DFT results

PbGeCSi in P3m1
functional: rev-vdW-DF2
electronic density of states near the Fermi level (within about 0.4 eV): 0.206 states/eV per atom

LuNbO4 in P-4m2, at 5 GPa
functional: PBEsol
volume: 10.6 A^3/atom

BaCuP in P63/mmc, +1% uniaxial strain along [0001]
functional: LDA
electronic density of states near the Fermi level (within about 0.2 eV): 0.242 states/eV per atom
energy difference ΔE with respect to the unstrained lattice: 0.641 meV per atom
axial stress under uniaxial loading (tensile positive): 0.871 GPa

3R-WS₂ in R3m, uniaxial strain ∥ [112̄0]: +1.6%, transverse dimensions constant
functional: HSE06@PBE
theoretical band-gap energy: 1.35 eV
measured: unstrained WS2 (3R, R3m): optical gap 2.07 eV

Cd₃ZnTe₂Se₂ in Amm2, [001] axis strained uniaxially by -1.2%
functional: Stillinger-Weber (force field)
energy difference ΔE with respect to the unstrained lattice: 0.704 meV per atom
axial stress under uniaxial loading (tensile positive): -0.631 GPa

NbVP₂ in Imm2, (001) biaxial strain, ε = -3%
functional: SevenNet-0 (machine-learned potential)
energy difference ΔE with respect to the unstrained lattice: 22.62 meV per atom
average of the two in-plane principal stresses (tension taken as positive): -8.057 GPa

GaAlNP in Pmm2, (001) biaxial strain, ε = +2%
functional: PBEsol
volume: 15.3 A^3/atom

RbAlO₂ in Fd3̄m, in the unit cell of KAlO₂
functional: HSE06@PBE
theoretical band-gap energy: 5.18 eV

Zn2Al5 in C2/m, +3% biaxial strain in the (001) plane
functional: MACE-MPA-0 (machine-learned potential)
energy difference ΔE with respect to the unstrained lattice: 6.985 meV per atom
average of the two in-plane principal stresses (tension taken as positive): 2.222 GPa

SrZrO₃ in P4/mbm
functional: PBEsol
softest optical mode frequency at q = 0 (negative if unstable): 21.32 1/cm
mean high-frequency relative permittivity: 4.681
polarization-averaged long-wavelength refractive index: 2.163
birefringence (ne − no): 0.017

TlBi in R-3m
functional: r²SCAN
remark: doubtful: it includes the strain energy of another functional's geometry
enthalpy of formation: 0.10 eV atom⁻¹

CaFe2HfO6 in R32, at 1.5 GPa
functional: PBE
net magnetization: 0.59 Bohr magnetons per atom

CoIr2Si6 in P-3m1
functional: MACE-MPA-0 (machine-learned potential)
Voigt–Reuss–Hill shear modulus: 31.93 GPa
polycrystalline Young's modulus (Hill): 90.31 GPa
elastic tensor component C11: 212.7 GPa
elastic tensor component C12: 146.6 GPa
elastic tensor component C13: 154.9 GPa
elastic tensor component C33: 253.1 GPa

Ruddlesden-Popper Ba₂ZrO₄
functional: HSE06@PBE
theoretical band-gap energy: 4.96 eV

BaSrHf₂O₆ in Pmm2, biaxially strained by +3% in the (100) plane, cell otherwise fixed
functional: PBE
theoretical direct band gap: 4.023 eV

ScAlN2 in I41/amd
functional: r2SCAN+rVV10
remark: doubtful: it includes the strain energy of another functional's geometry
relative energy E_rel (reference: C2/m structure): -15.49 meV per atom

Li₃Fe₃NbO₈ in R3̄m, [0001] axis strained uniaxially by +1.5%
functional: PBE
net magnetization: 0.93 Bohr magnetons per atom

Th2SbN2 in I4/mmm, -3% biaxial strain in the (001) plane, other dimensions held
functional: CHGNet 0.3.0 (machine-learned potential)
softest optical mode frequency at q = 0 (negative if unstable): 29.31 1/cm

pseudocubic CdIn₂Se₄, [100] axis strained uniaxially by -3.6%
functional: PBE+D3(BJ)
theoretical band-gap energy: 0.91 eV
measured: unstrained CdIn2Se4 (P-42m): band gap 1.55 eV (photocurrent spectral response in a photoelectrochemical cell)

CdMnSSe in Cm, -1.5% biaxial strain in the (001) plane
functional: optB88-vdW
net magnetization: 1.25 Bohr magnetons per atom

Cs₃La₃Si₂I₄ in Cc, (001) biaxial strain, ε = -0.5%
functional: PBE
cell parameter a: 10.20 Å
lattice parameter b: 14.45 Å
cell parameter along the c axis: 15.64 Å
theoretical density: 4.162 g cm⁻³
mean nearest-neighbor separation: 3.246 Å
d_min(I–first shell): 3.265 Å

B1 HfN, (001) biaxial strain, ε = -2.4%
functional: optB88-vdW
volume: 11.1 A^3/atom
measured: unstrained HfN (Fm-3m): volume 11.53 Å³/atom (diffraction)

NiAu in P4/mmm, spins alternating (110) planes
functional: r2SCAN+rVV10
max. atomic spin moment ms: 0.550 μB

hcp Mg in P63/mmc, at 3 GPa
functional: PW91
volume: 21.3 A^3/atom
measured: Mg (P63/mmc) at ambient pressure: volume 23.24 Å³/atom (diffraction)